Computed values

Q: What does r2SCAN+D3(BJ) give for Sb substituting for Sn (site 2 of 4) in TaSn4S6Se4 in P3m1 (1 in 12)?
A: The lattice constant a is 3.669 Å, the lattice constant c is 30.35 Å, the mean distance from the doped site to its 6 nearest neighbours is 2.630 Å and the change in volume per atom is 0.337 %.

Task: estimate the PBEsol result for FeCoPtNi in Pmmm, orthorhombic.
Answer: lattice constant a 3.584 Å, lattice constant b 3.608 Å and lattice constant c 3.685 Å

Q: What does r2SCAN give for Te-site Si (SiTe) in stannite Cu₂ZnGeTe₄ (1 in 16)?
A: The lattice constant a is 5.967 Å, the lattice constant c is 11.99 Å, the mean distance from the doped site to its 4 nearest neighbours is 2.360 Å and the change in volume per atom is -1.973 %.

Q: What does r2SCAN give for Hf-site Zr (ZrHf) (next to 12 Al, 1 Hf and 3 Ti) in ordered Hf₀.₇₅Ti₀.₂₅Al₂ in R3m, rhombohedral (1 in 12)?
A: The lattice constant a is 5.228 Å, the lattice constant c is 25.61 Å, the mean distance from the doped site to its 16 nearest neighbours is 3.102 Å and the change in volume per atom is 0.178 %.

In experiments on PdCoO2 (R-3m), a = 2.83, c = 17.73 Å (3R delafossite, 300 K).
Task: estimate the r2SCAN result for delafossite PdCoO₂.
Answer: lattice constant a 2.830 Å and lattice constant c 17.76 Å

Task: estimate the r2SCAN+D3(BJ) result for Se-site Sb (SbSe) in IrPS₃Se in P1̄, triclinic (1 in 6).
Answer: lattice constant a 5.767 Å, lattice constant b 6.887 Å, lattice constant c 6.893 Å, mean distance from the doped site to its 3 nearest neighbours 2.568 Å and change in volume per atom 0.151 %

Q: What does r2SCAN give for SrMgInAl2 in Imm2?
A: The lattice constant a is 4.507 Å, the lattice constant b is 4.565 Å and the lattice constant c is 12.08 Å.

Q: What does PBEsol give for a (001) film of EuVO4 (about 11 Å thick)?
A: The lattice constant a is 5.075 Å, the lattice constant b is 5.075 Å, the mean distance to the nearest neighbour is 1.818 Å and the height between the outermost atoms is 10.28 Å.

Task: estimate the r2SCAN result for ZrIrPt2 in P4/mmm.
Answer: lattice constant a 3.968 Å and lattice constant c 4.050 Å

Q: What does PBEsol give for NbRh in P2/m?
A: The lattice constant a is 4.832 Å, the lattice constant b is 2.821 Å, the lattice constant c is 6.971 Å, the density is 10.58 g/cm³, the mean distance to the nearest neighbour is 2.726 Å and the β of the conventional cell is 104.0 °.

Q: What does r2SCAN+D3(BJ) give for TaW₃S₂Se₆ in P3m1, trigonal?
A: The lattice constant a is 3.303 Å and the lattice constant c is 25.68 Å.

Q: What does PBEsol give for Mg-site Bi (BiMg) in MgY₂Te₄ in I4₁/amd, tetragonal (1 in 4)?
A: The lattice constant a is 8.868 Å, the lattice constant c is 12.39 Å, the mean distance from the doped site to its 4 nearest neighbours is 2.980 Å and the change in volume per atom is 1.998 %.

Task: estimate the r2SCAN result for Ga substituting for Al (site 1 of 2) in In5Al2Sb7 in Cm (1 in 6).
Answer: lattice constant a 7.891 Å, lattice constant b 4.554 Å, lattice constant c 26.19 Å, mean distance from the doped site to its 4 nearest neighbours 2.721 Å and change in volume per atom -0.042 %

Measurements on ZnO (Fm-3m) find a = 4.28 Å (rock-salt (NaCl), metastable, retained after pressure release, energy-dispersive X-ray diffraction).
Q: What does r2SCAN give for B1 ZnO?
A: The lattice constant a is 4.276 Å.

Experiment gives Mn2Hg5 (P4/mbm) a = 9.74, c = 3 Å (tetragonal) and a density of 13 g/cm³ (Mn2Hg5 type, X-ray density from lattice parameters).
Q: What does r2SCAN give for Mn₂Hg₅ in P4/mbm, tetragonal?
A: The lattice constant a is 9.910 Å, the lattice constant c is 3.000 Å, the density is 12.55 g/cm³, the mean distance to the nearest neighbour is 2.945 Å and the shortest distance between two atoms is 2.935 Å.

Q: What does r2SCAN give for Zr₆PdIn in I4/mmm, tetragonal?
A: The lattice constant a is 4.479 Å, the lattice constant c is 17.40 Å, the density is 7.314 g/cm³, the mean distance to the nearest neighbour is 3.083 Å and the shortest distance between two atoms is 3.055 Å.